Simulation summary

| formula | space group | case | functional | remark | result | measured |
|---|---|---|---|---|---|---|
| HgSnSe | Cmme | at 6 GPa | DFT-PBEsol | - | electronic density of states near the Fermi level (within about 0.2 eV) 0.152 states/eV per atom | - |
| Lu4CNO2 | I4/mmm | - | DFT-r2SCAN | - | electronic density of states near the Fermi level (within about 0.2 eV) 0.155 states/eV per atom | - |
| fct PtCo | - | - | DFT-HSE06 | - | electronic density of states near the Fermi level (within about 0.2 eV) 0.390 states/eV per atom; spin polarization near the Fermi level -44.31 %; maximum local spin moment 2.361 μB | ordered moment = 1.7 μB (for Co, on a powder) |
| TiHf3CN3 | P4/mmm | at the lattice parameters of Hf3ZrCN3 | r2SCAN+D3(BJ)-ATM+SOC | - | electronic density of states near the Fermi level (within about 0.2 eV) 0.323 states/eV per atom | - |
| Rh2LaB2C | I4/mmm | - | r2SCAN+D3(BJ)-ATM | - | electronic density of states near the Fermi level (within about 0.2 eV) 0.337 states/eV per atom | - |
| Al3CuPdNiZr3 | P-6 | - | DFT-r2SCAN | - | electronic density of states near the Fermi level (within about 0.2 eV) 0.547 states/eV per atom | - |
| PdB | I4/mmm | - | DFT-HSE06 | - | electronic density of states near the Fermi level (within about 0.2 eV) 0.207 states/eV per atom; average Fermi velocity 5.453 10⁵ m/s | - |
| W3NbTa2C3 | P3m1 | - | mBEEF | - | electronic density of states near the Fermi level (within about 0.2 eV) 0.325 states/eV per atom | - |
| Sn2Au2MgSr | P-3m1 | - | DFT-PBEsol | - | electronic density of states near the Fermi level (within about 0.2 eV) 0.339 states/eV per atom; modulus of rigidity (Hill average) 20.61 GPa; Young's modulus E in the Hill approximation 55.71 GPa; elastic stiffness constant C11 127.7 GPa; elastic stiffness constant C12 78.24 GPa; elastic stiffness constant C13 31.66 GPa | - |
| Pt3V2 | I4/mmm | - | r2SCAN+SOC | - | electronic density of states near the Fermi level (within about 0.2 eV) 0.632 states/eV per atom | - |
| Sn2Mg | R32 | at the lattice parameters of MgIn2 | DFT (LDA) | doubtful | electronic density of states near the Fermi level (within about 0.2 eV) 0.455 states/eV per atom | - |
| PdLaGeP | P4/nmm | - | rev-vdW-DF2 | - | electronic density of states near the Fermi level (within about 0.2 eV) 0.489 states/eV per atom | - |
| CuCeGe | P63/mmc | under biaxial strain of +0.8% in the (0001) plane | DFT-HSE06 | - | electronic density of states near the Fermi level (within about 0.2 eV) 0.122 states/eV per atom; spin polarization near the Fermi level 43.93 %; maximum local spin moment 1.000 μB; E_strain 1.624 meV per atom; average in-plane normal stress (+ tensile, − compressive) 1.477 GPa | unstrained CuCeGe (P63/mmc): ordered moment = 1.11 μB (for Ce, 1.5 K, neutron powder diffraction) |
| TaMo5Rh2 | P-4m2 | - | r2SCAN+SOC | doubtful | electronic density of states near the Fermi level (within about 0.2 eV) 1.083 states/eV per atom | - |
| GaBaN | P4/nmm | - | DFT-PBEsol | - | electronic density of states near the Fermi level (within about 0.2 eV) 0.297 states/eV per atom; Drude ħω_p (rms average over x, y and z) 2.258 eV; unscreened plasma energy in the basal plane 2.618 eV; ω_p ∥ c 1.256 eV; orientation-averaged ρλ product 41.31 10⁻¹⁶ Ω m²; bulk resistivity × MFP, basal plane 38.37 10⁻¹⁶ Ω m² | - |
| MgTiCuZn | F-43m | - | DFT-HSE06 | - | electronic density of states near the Fermi level (within about 0.2 eV) 0.404 states/eV per atom; average Fermi velocity 5.750 10⁵ m/s | - |